Formula; Space group; System; measured; Theory; Remark; Result
YCN; C2/m; -; -; DFT-HSE06; -; theoretical band gap 1.65 eV
Au; -; substitutional Zn impurity, on 1 of 27 sublattice sites; -; SevenNet-l3i5 (machine-learned potential); -; substitution energy -0.65 eV
monoclinic Li₂CO₃; C2/m; -; Li2CO3 (C2/c): volume = 9.73 Å³/atom (diffraction); DFT-r2SCAN; -; volume 8.9 Å³ per atom
(100)-oriented tetragonal Cu₃Se₂ surface; P-42₁m; t_film = 6.2 Å; -; DFT-r2SCAN; doubtful: it includes the strain energy of another functional's geometry; surface energy 1.09 J/m²
orthorhombic K₃TaNb₂O₉; Amm2; -; -; DFT-r2SCAN; -; "lattice constant a 3.978 Å; lattice constant b 17.07 Å; lattice constant c 5.706 Å; density 5.382 g/cm³; mean distance to the nearest neighbour 2.088 Å; mean distance from K to its 12 nearest neighbours 2.838 Å"
Janus PtSSe; P3m1; atomically thin sheet, 1 layer thick; -; vdW-DF-C09; doubtful; electron affinity 4.16 eV
(11-20)-oriented trigonal AlBNP surface; P3m1; t_film = 7.9 Å; -; rev-vdW-DF2; -; ionization potential 5.48 eV
rhombohedral Mg₄CdS₅; R3m; -; -; DFT-PBE; -; "lattice constant a 4.060 Å; lattice constant c 49.69 Å; density 2.598 g/cm³; mean distance to the nearest neighbour 2.472 Å; shortest distance between two atoms 2.460 Å"
ilmenite-type ZnTiO3; R-3; neutral O interstitial, 40-atom cell, from the pure elements; -; AM05; doubtful: it includes the strain energy of another functional's geometry; formation energy 1.65 eV
triclinic HfSnSe₃S; P1; -; -; MACE-MPA-0 (machine-learned potential); doubtful: it relaxed to a cell whose proportions differ from the given one's by over 8%; formation energy -0.73 eV per atom
hexagonal Zr₅CuPb₃; P6₃/mcm; Ni on the Cu site, on 1 of 4 sublattice sites; -; DFT-PBE; -; density of states within about 0.4 eV of the Fermi level 0.809 states/eV per atom
BN; -; atomically thin sheet; -; DFT (LDA); -; "lattice constant a 2.487 Å; height between the outermost atoms 0.000 Å"
MgO; Fm-3m; (001) surface, 12.7 Å film; MgO (Fm-3m): electron affinity = 0.85 eV; PBE+D3(BJ); -; electron affinity 1.62 eV
(11-20)-oriented trigonal LiNbO₃ surface; -; t_film = 5.1 Å; LiNbO3 (R3c): electron affinity = 1.5 eV; DFT-PBEsol; -; electron affinity 2.77 eV
tetragonal LaYCuO₄; I4mm; -; -; DFT-PBEsol; -; density of states within about 0.4 eV of the Fermi level 0.130 states/eV per atom
AlB2-type MoB₂; -; -; a = 3.05 Å (AlB2 (C32) type, boron-deficient, near 70 at.% B, X-ray diffraction); DFT-r2SCAN; -; "lattice constant a 3.020 Å; lattice constant c 3.327 Å"
(100)-oriented tetragonal Al₃Sn surface; I4/mmm; t_film = 6.4 Å; -; revPBE+SOC; -; work function 4.12 eV
monoclinic MgHgZn₃S₅; Cm; neutral Zn monovacancy (site 3 of 3), 30-atom simulation cell; -; DFT-PBE; -; "mean outward shift of the defect site's first shell of neighbours 0.031 Å; largest shift of a host atom 0.121 Å"
tetragonal YTiGe; P4/nmm; neutral Y monovacancy, 24-atom simulation cell; -; DFT-PBEsol; -; density of states within about 0.4 eV of the Fermi level 1.117 states/eV per atom
tetragonal MoNbO₄; P-42₁m; -; -; DFT-PBE; -; formation energy -2.18 eV per atom
hexagonal TaSnS₂; P6₃/mmc; Se on the S site, on 1 of 16 sublattice sites; -; DFT-r2SCAN; -; substitution energy 0.60 eV
monoclinic Al₃B₅N₈; Cm; C on the N site (site 4 of 6), on 1 of 16 sublattice sites; -; MACE-MPA-0+D3(BJ) (machine-learned potential); -; substitution energy 3.52 eV
orthorhombic HfRuTiN₃; Imm2; -; -; rev-vdW-DF2; doubtful: it includes the strain energy of another functional's geometry; formation energy -1.19 eV per atom
WMoSe4; Pmma; sheet, 1 layer; -; r2SCAN+rVV10; -; hole mass (harmonic mean over directions) 0.535 m_e
(100)-oriented tetragonal Cd₃Hg₂Te₅ surface; I-4m2; t_film = 9.2 Å; -; DFT-PBEsol; -; "mean distance to the nearest neighbour 2.772 Å; distance between the film's outermost nuclei 7.468 Å; shortest distance between two atoms 2.761 Å"
orthorhombic MgZnGeO₄; Imma; Au on the Zn site, on 1 of 4 sublattice sites; -; DFT-PBE; -; substitution energy 4.65 eV
orthorhombic TaNbP₂; Imm2; neutral Nb monovacancy, vs. pure elements, 36 atoms/cell; -; DFT-PBE; doubtful; formation energy 4.49 eV
tetragonal Hf₃WO₈; P-4m2; -; -; PET-OMat-S (machine-learned potential); -; volume 11.0 Å³ per atom
(001)-oriented rutile HfO₂ surface; -; t_film = 4.8 Å; HfO2 (phase not stated): electron affinity = 2.7 eV; HSE06@PBE; -; electron affinity 1.85 eV
Mg5S4Te; I-4m2; (100) surface, 6.2 Å film; -; DFT-PBEsol; -; electron affinity 3.20 eV
(110)-oriented orthorhombic MnCoPtNi surface; Pmm2; t_film = 4.3 Å; -; DFT-PBEsol; -; "mean distance to the nearest neighbour 2.429 Å; distance between the film's outermost nuclei 2.295 Å; shortest distance between two atoms 2.354 Å"
(010)-oriented monoclinic Cd₃ZnO₄ surface; C2/m; t_film = 4.9 Å; -; PBE+D3(BJ); -; electron affinity 4.86 eV